DFT results

Within r2SCAN+rVV10, As₂Be₂Sr (I4/mmm, #139) is found to have an atomic volume of 18.3 Å³ per atom.
Within HSE06 hybrid DFT, BaMg2P2 (P-3m1) is found to have an atomic volume of 25.0 Å³ per atom.
As measured, Th(NO3)2(OH)2·2H2O (C2/c) has a volume of 9.71 Å³/atom (110 K, diffraction). Within HSE06 hybrid DFT, Th(NO₃)₂(OH)₂·2H₂O (C2/c, #15) is found to have an atomic volume of 10.1 Å³ per atom.
Sr23CuZr3NbO32 (Amm2) (no spin) was studied in r2SCAN meta-GGA, where its atomic volume equals 17.3 Å³ per atom.
Within r2SCAN+rVV10, ClCo₂ISe₂ (Pmm2, #25) is found to have an atomic volume of 21.4 Å³ per atom.
LaCu5Si3 (Cmcm) was studied in GGA-PBEsol, where its atomic volume equals 14.8 Å³ per atom.
Within r2SCAN meta-GGA, HTe₃Th₂ (Pnma, #62) is found to have an atomic volume of 27.0 Å³ per atom.
Within r2SCAN+rVV10, AlCu₂InSe₄ (I4̄, #82) is found to have an atomic volume of 22.8 Å³ per atom.
Measurements on NaTaO3 (Pnma) find a volume of 12.54 Å³/atom (diffraction). Within r2SCAN meta-GGA, orthorhombic NaTaO3 (Pnma) is found to have an atomic volume of 11.7 Å³ per atom.
Within r2SCAN meta-GGA, InGa7N8 (Cm) is found to have an atomic volume of 11.9 Å³ per atom.
Within r2SCAN+rVV10, As₂Cu₃Sr (C2/m, #12) is found to have an atomic volume of 17.6 Å³ per atom.
BiPd₆Sb (Pmma, #51) was studied in r2SCAN meta-GGA, where its atomic volume equals 16.7 Å³ per atom.